## Cu$_{2}$SiS$_{3}$ (Imm2)
HISS results
calculated VBM–CBM gap: 1.67 eV
observed: Cu2SiS3 (Cc): band gap = 2.56 eV (powder)

## CuCd$_{2}$P$_{2}$O$_{8}$ (P$\bar{1}$), (001)-oriented surface, 6.5 Å thick
DFT-HSE06 results
calculated VBM–CBM gap: 3.90 eV

## hexagonal WN (P$\bar{6}$m2), Mg incorporated on the W sublattice, substitution level 1/18
optB88-vdW results
remark: doubtful: it includes the strain energy of another functional's geometry
substitution energy: -3.12 eV

## CrSiTe$_{3}$ (R$\bar{3}$), freestanding sheet, 1L nanosheet
DFT-HSE06 results
magnetization M: 0.60 μB per atom

## Al$_{3}$Au$_{2}$IrZrHf$_{2}$ (Amm2)
DFT-HSE06 results
calculated VBM–CBM gap: 0.00 eV

## Ga$_{2}$Zn$_{3}$Sr (P6/mmm)
DFT-PBEsol results
DOS within ~0.4 eV of E$_{F}$: 0.341 states/eV per atom

## Al$_{2}$LaCaSi$_{2}$ (C2/m)
DFT-r2SCAN results
bulk modulus B: 67 GPa

## CrRbSe$_{2}$ (P$\bar{3}$m1)
DFT-PBEsol results
magnetization M: 0.75 μB per atom

## InYI$_{6}$ (C2), freestanding sheet, 2 layers thick
DFT (LDA) results
E$_{vac}$ − E$_{CBM}$: 5.01 eV

## Nb3Co (Pm-3n)
DFT-r2SCAN results
bulk modulus B: 203 GPa

## AlGa$_{2}$P$_{2}$Sb (Cm)
MACE-MPA-0+D3(BJ) (machine-learned potential) results
average volume per atom: 22.7 A^3/atom

## Pb$_{3}$O$_{4}$ (Pbam), Br incorporated on the Pb sublattice (site 2 of 2), substitution level 1/12
DFT-PBEsol results
substitution energy: 3.09 eV

## Mo$_{2}$W$_{3}$Ta (P4/mmm)
MACE-MPA-0 (machine-learned potential) results
G$_{Hill}$: 131.7 GPa
Hill-averaged Young's modulus: 349.2 GPa
elastic modulus C$_{11}$: 562.4 GPa
elastic modulus C$_{12}$: 212.4 GPa
elastic modulus C$_{13}$: 225.1 GPa
elastic modulus C$_{33}$: 565.6 GPa

## SiSn (C2), (100)-oriented surface, 8.5 Å thick hydrogen-passivated film
DFT-HSE06 results
E$_{vac}$ − E$_{CBM}$: 3.05 eV

## Rh3Ni (Pmmm)
DFT-r2SCAN results
remark: without LO-TO splitting
maximum zone-center phonon frequency (no LO-TO splitting): 244 cm^-1

## BaMnIrAs2 (I-4m2), neutral Mn-on-Ir antisite, 25-atom cell
DFT-PBEsol results
remark: not the ground state; doubtful
DOS within ~0.4 eV of E$_{F}$: 0.645 states/eV per atom
spin polarisation in the vicinity of the Fermi level: -16.12 %
net magnetic moment of the simulation cell (spin only): 10.08 Bohr magnetons
largest local magnetic moment (spin contribution): 2.713 Bohr magnetons

## Zn$_{4}$Ba$_{3}$Si$_{4}$ (Immm), neutral Zn monovacancy (3-fold site), 33 atoms per supercell
DFT-r2SCAN results
DOS within ~0.4 eV of E$_{F}$: 0.339 states/eV per atom

## A15 SnNb$_{3}$, Pt incorporated on the Sn sublattice, substitution level 1/8
HISS results
DOS within ~0.4 eV of E$_{F}$: 0.820 states/eV per atom

## Al$_{2}$PtV (P4/mmm), Au incorporated on the Pt sublattice, substitution level 1/8
DFT-PBEsol results
remark: doubtful: the average over energy may be far from the value at the Fermi level itself, and can even change the other way
DOS within ~0.4 eV of E$_{F}$: 0.758 states/eV per atom

## alpha-BiB$_{3}$O$_{6}$ (C2)
GW (G0W0@PBEsol) results
calculated VBM–CBM gap: 5.82 eV
observed: band gap = 4.55 eV (single crystal)

## CuNi$_{2}$Ru (Cm), Zn incorporated on the Cu sublattice, substitution level 1/9
GAM results
DOS within ~0.4 eV of E$_{F}$: 1.277 states/eV per atom
spin polarisation in the vicinity of the Fermi level: -33.08 %
largest local magnetic moment (spin contribution): 0.735 Bohr magnetons

## In$_{5}$Cu$_{2}$Sr (C2/m)
DFT-r2SCAN results
shortest interatomic distance: 2.615 Å

## Al$_{3}$Ni$_{2}$PtCo$_{2}$ (Cmmm), neutral Ni antisite on the Pt site, pure-element reservoirs, 32-atom supercell
PET-OMat-S (machine-learned potential) results
defect formation enthalpy ΔH$_{f}$: 0.38 eV

## BiSb$_{3}$Se$_{4}$Te$_{2}$ (Cm), freestanding sheet, 1L nanosheet
HSE06+D3 results
remark: doubtful
VBM depth below vacuum: 5.89 eV

## VNaF$_{4}$ (P2$_{1}$/c), (001)-oriented surface, 3.7 Å thick
DFT-r2SCAN results
VBM depth below vacuum: 4.58 eV

## BaNiSi (Cmce), (001) surface, 11.3 Å film
DFT-r2SCAN results
DOS within ~0.2 eV of E$_{F}$: 0.790 states/eV per atom

## CsSnFBr2 (P21/m), (010) surface, 8.7 Å film
HISS+SOC results
remark: doubtful: the cells may differ in a second way, such as a distortion that only some of them made, so their differences needn't come from the stated change
VBM depth below vacuum: 6.42 eV

## NpOS (P4/nmm), As incorporated on the S sublattice, substitution level 1/8
DFT-PBEsol results
substitution energy: 2.10 eV

## Au3Zn13 (Amm2), neutral N interstitial, 32-atom cell, Zn-rich
PET-MAD-S 1.6 (machine-learned potential) results
defect formation enthalpy ΔH$_{f}$: 1.06 eV

## Cu$_{6}$Ba$_{2}$P$_{3}$ (P$\bar{6}$2m)
SevenNet-0 (machine-learned potential) results
remark: without LO-TO splitting
maximum zone-center phonon frequency (no LO-TO splitting): 344 cm^-1

## Ti2CuAl (P3m1), Zn substituting for Al (next to 6 Al, 3 Cu and 3 Ti), 1 in 8
DFT-HSE06 results
remark: doubtful: the cells may differ in a second way, such as a distortion that only some of them made, so their differences needn't come from the stated change
substitution energy: 0.36 eV

## NiCsBr$_{3}$ (P6$_{3}$/mmc), (11$\bar{2}$0)-oriented surface, 7.4 Å thick
DFT-PBEsol results
γ$_{surf}$: 0.15 J/m^2